First-principles data

## fcc Pd
rev-vdW-DF2 results
volume: 15.1 Å3/atom
lab value: volume 14.75 Å³/atom (diffraction)

## hexagonal WC (P-6m2)
r2SCAN results
volume: 10.4 Å3/atom
lab value: volume 10.38 Å³/atom (300 K, diffraction)

## tetragonal TaGaSr$_{2}$O$_{6}$ (I4/m)
PBE results
volume: 12.7 Å3/atom
lab value: volume 12.27 Å³/atom (298 K, diffraction)

## orthorhombic PtCo$_{3}$Fe$_{2}$ (Cmmm)
PBEsol results
volume: 11.7 Å3/atom

## rhombohedral AlIn$_{3}$N$_{4}$ (R3m)
SevenNet-0 (machine-learned potential) results
volume: 14.7 Å3/atom

## HfO2 (P42/nmc)
r2SCAN results
volume: 10.9 Å3/atom
lab value: HfO2 (P21/c): volume 11.53 Å³/atom (diffraction)

## In2GaAlS6 (P-6m2, hexagonal)
PBEsol results
volume: 20.6 Å3/atom

## tetragonal MoW$_{7}$ (P$\bar{4}$m2), uniaxial strain ε = -1.6% along [001]
EAM (force field) results
volume: 16.5 Å3/atom

## tetragonal ZrSiS (P4/nmm), -0.5% biaxial strain parallel to (001)
MACE-MPA-0 (machine-learned potential) results
volume: 16.7 Å3/atom
lab value: unstrained ZrSiS (P4/nmm): volume 16.86 Å³/atom (diffraction)

## wurtzite ZnS (P6$_{3}$mc)
PET-OMat-S (machine-learned potential) results
volume: 20.2 Å3/atom
lab value: volume 19.81 Å³/atom (diffraction)

## hexagonal ZrC (P6$_{3}$mc), relaxed from P63mc polymorph 2
PBEsol results
volume: 15.9 Å3/atom
lab value: ZrC (Fm-3m): volume 12.98 Å³/atom (298 K, diffraction)

## delta′-NbN (P63/mmc), +0.8% biaxial strain in the (0001) plane
MACE-MPA-0 (machine-learned potential) results
volume: 11.0 Å3/atom
lab value: unstrained NbN (P63/mmc): volume 10.55 Å³/atom (diffraction)